Calculated properties

r2SCAN+rVV10 gives CuGa$_{2}$LiTe$_{4}$ [I$\bar{4}$] a ΔH$_{f}$ of -0.51 eV/atom.
DFT-r2SCAN predicts that Nd6TaO12 [P-1] has a ΔH$_{f}$ of -3.50 eV/atom.
DFT-r2SCAN predicts that Ba$_{3}$NaO$_{21}$Ta$_{3}$Ti$_{5}$ [Cmc2$_{1}$] has a ΔH$_{f}$ of -3.26 eV/atom.
DFT-r2SCAN predicts that clinopyroxene O$_{3}$SiZn has a ΔH$_{f}$ of -2.46 eV/atom. In experiments on O3SiZn (C2/c), the formation enthalpy is -1262 kJ/mol, or -2.616 eV/atom (monoclinic, 298 K).
DFT-r2SCAN predicts that Cu2SiSeS2 [Imm2] has a ΔH$_{f}$ of -0.49 eV/atom.
DFT-r2SCAN gives Fe4CoGa [P4/mmm] a ΔH$_{f}$ of -0.08 eV/atom.
DFT-HSE06 gives AgAlMg$_{2}$Te$_{4}$ [I$\bar{4}$] a ΔH$_{f}$ of -0.76 eV/atom.
DFT-r2SCAN gives Ca$_{6}$IrSr$_{2}$ [Fm$\bar{3}$m] a ΔH$_{f}$ of -0.14 eV/atom.
r2SCAN+rVV10 gives P$_{4}$Rb$_{2}$SiZn$_{3}$ [C222] a ΔH$_{f}$ of -0.47 eV/atom.
DFT-r2SCAN gives Mg$_{5}$Pd$_{2}$ [P6$_{3}$/mmc] a ΔH$_{f}$ of -0.47 eV/atom. When it is measured, the formation enthalpy is -328 kJ/mol (Mg5Pd2 intermetallic, 298 K, solution calorimetry in liquid Al).
r2SCAN+rVV10 gives Ca8PbBi5 [I-4] a ΔH$_{f}$ of -0.96 eV/atom.
DFT-r2SCAN gives LaMnO$_{6}$Sb [P312] a ΔH$_{f}$ of -2.43 eV/atom.
DFT-r2SCAN predicts that Li$_{2}$NiSn$_{2}$ [I4$_{1}$/amd] has a ΔH$_{f}$ of -0.34 eV/atom.
r2SCAN+rVV10 predicts that AsLaP$_{4}$ [P2$_{1}$/m] has a ΔH$_{f}$ of -0.67 eV/atom.
rev-vdW-DF2 gives HgSbAs [R3m] a ΔH$_{f}$ of 0.06 eV/atom.
DFT-r2SCAN predicts that Si [Ia-3] has a ΔH$_{f}$ of 0.19 eV/atom.